V3Sb2 (space group R-3m), +2% biaxial strain in the (0001) plane, other dimensions held by DFT (PBE) → theoretical band gap 0.00 eV [experiment: unstrained V3Sb2 (R-3m): band gap 0 eV (a metal, no gap)]
AgBiBr6Cs2 (space group P4/mmm), ordering with P4/mmm symmetry, 67% of pairs unlike by DFT (PBEsol) → volume 35.4 Å³ per atom
ordered In0.5Ga0.5Sb0.5As0.5 (space group Pmm2) by optB88-vdW (remark: doubtful: it includes the strain energy of another functional's geometry) → formation energy -0.16 eV per atom
O2Si (space group I-4) by DFT (PBE) → volume 16.4 Å³ per atom [experiment: O2Si (P3121): volume 12.58 Å³/atom (diffraction)]
ordered Hf0.5Zr0.5Se2 (space group P21/m) by HSE06@PBE → theoretical smallest direct gap 1.544 eV
AlCu (space group P-6m2), ε_biax = +2.4% in the (0001) plane by PBEsol+D3(BJ)-ATM (remark: without LO-TO splitting) → highest zone-center phonon frequency 328 cm⁻¹
CSi3 (space group P-4m2) by GFN1-xTB (tight binding) → volume 16.0 Å³ per atom
β-CSi, ε_biax = +1% in the (001) plane by PET-OMat-S (machine-learned potential) → volume 10.6 Å³ per atom [experiment: unstrained CSi (F-43m): volume 10.35 Å³/atom (diffraction)]
Bi2TeSe (space group P3m1) by GFN1-xTB (tight binding) → volume 28.8 Å³ per atom
GeOTi2 (space group Cmmm) by DFT (PBEsol) → volume 14.0 Å³ per atom
HfCo5NiGe6 (space group Cmm2) by SevenNet-l3i5 (machine-learned potential) → volume 13.3 Å³ per atom
Ag3Al4Ti7 (space group P4mm), in the Ti7Cu3Al4 lattice by DFT (PBEsol) → density of states within about 0.4 eV of the Fermi level 0.934 states/eV per atom
Ag2Nb8O21 (space group C2/m) by SevenNet-l3i5 (machine-learned potential) (remark: without LO-TO splitting) → highest zone-center phonon frequency 880 cm⁻¹
PbCdS2 (space group P3m1), on the lattice of PbCdSe2 by rSCAN → mean electron effective mass 0.36 electron masses
Cr2CuGaSe6 (space group R3) by DFT (PBEsol) → density 6.146 g/cm³, mean distance to the nearest neighbour 2.410 Å, lattice constant a 6.349 Å, lattice constant c 16.51 Å, mean distance from the Ga site to its 7 nearest neighbours 2.708 Å
CoFe2O4 (space group Fd-3m), ε_biax = +1% in the (001) plane by LAK → net magnetic moment 1.86 μB per atom [experiment: unstrained CoFe2O4 (spinel, Fd-3m): saturation moment per atom 0.529 μB]